Simulation summary

At the r2SCAN+rVV10 level, gamma-caesium lead triiodide shows a volume per atom of 46.7 Å^3/atom. When it is measured, the volume is 44.51 Å³/atom (295 K, diffraction).

At the DFT (r2SCAN) level, LaYZn2Ge2 (P6_3/mmc) shows a theoretical band gap of 0.00 eV.

At the r2SCAN+rVV10 level, Bi(SH)S (Pnma) shows a minimum H–S interatomic distance of 1.35 Å and a minimum Bi–S interatomic distance of 2.62 Å.

According to DFT (r2SCAN), La2Pd4InSn3 (P-4m2) has a lanthanum 5d density of states at the Fermi energy per eV per lanthanum atom of 0.92, a lanthanum 4f density of states at the Fermi energy per eV per lanthanum atom of 0.094, a palladium 4d density of states at the Fermi energy per eV per palladium atom of 0.27, an indium 5s density of states at the Fermi energy per eV per indium atom of 0.042, an indium 5p density of states at the Fermi energy per eV per indium atom of 0.51 and a tin 5s density of states at the Fermi energy per eV per tin atom of 0.035.